How well do first-principles methods describe Er2(SO4)3 (Pbcn)?

Density: calculated: hybrid DFT (HSE06) 3.79 g/cm³ | expt.: 3.678 g/cm³ (orthorhombic); 3.64 g/cm³ (orthorhombic, directly measured, not X-ray density); 3.75 g/cm³ (orthorhombic, X-ray density)
Volume: calculated: DFT (r2SCAN) 15.85 Å³/atom; hybrid DFT (HSE06) 16.04 Å³/atom | expt.: 16.20 Å³/atom (diffraction)